Pr2TiAlO6 (R-3) was studied in MACE-MPA-0 (machine-learned potential), where its shear modulus (Hill average) equals 28.81 GPa, its Young's modulus (Hill average) equals 81.87 GPa, its highest zone-centre vibration of the computed cell equals 686.1 cm⁻¹, its energy of mixing from PrTiO3 and PrAlO3 in the R-3c structure equals 17.24 meV/atom, its Poisson's ratio (Hill average) equals 0.421 and its longitudinal speed of sound in a polycrystal equals 5.712 km/s.
rhombohedral Sb<sub>3</sub>As<sub>4</sub>P (R3m) was studied in MACE-MPA-0 (machine-learned potential) (remark: doubtful: it relaxed to a cell whose proportions differ from the given one's by over 8%), where its shear modulus (Hill average) equals 15.64 GPa, its Young's modulus (Hill average) equals 41.41 GPa, its elastic constant C11 equals 85.46 GPa, its elastic constant C12 equals 29.33 GPa, its elastic constant C13 equals 32.17 GPa and its elastic constant C33 equals 35.06 GPa.
hexagonal Ta<sub>3</sub>Nb<sub>2</sub>WC<sub>6</sub> (P-62m) was studied in PET-OMat-S (machine-learned potential), where its shear modulus (Hill average) equals 137.5 GPa, its Young's modulus (Hill average) equals 356.1 GPa, its highest zone-centre vibration of the computed cell equals 663.9 cm⁻¹, its energy of mixing from TaNbC2 and TaWC2 in the P-6m2 structure equals 3.578 meV/atom, its Poisson's ratio (Hill average) equals 0.295 and its longitudinal speed of sound in a polycrystal equals 6.310 km/s.
In the lab, SiC (F-43m) shows a shear modulus of 192 GPa (zinc blende (3C, beta), quoted earlier experiment), a Young's modulus of 470 GPa (sphalerite), a C11 of 390 GPa (cubic), a C12 of 132 GPa (give or take 10), a C44 of 256 GPa (β, single crystal, 298 K) and a Poisson's ratio of 0.21 (β, ceramic). Within GGA-PBE, 3C-SiC (F-43m) is found to have a shear modulus (Hill average) of 187.0 GPa, a Young's modulus (Hill average) of 433.7 GPa, an elastic constant C11 of 383.6 GPa, an elastic constant C12 of 126.8 GPa, an elastic constant C44 of 240.5 GPa and a Poisson's ratio (Hill average) of 0.160.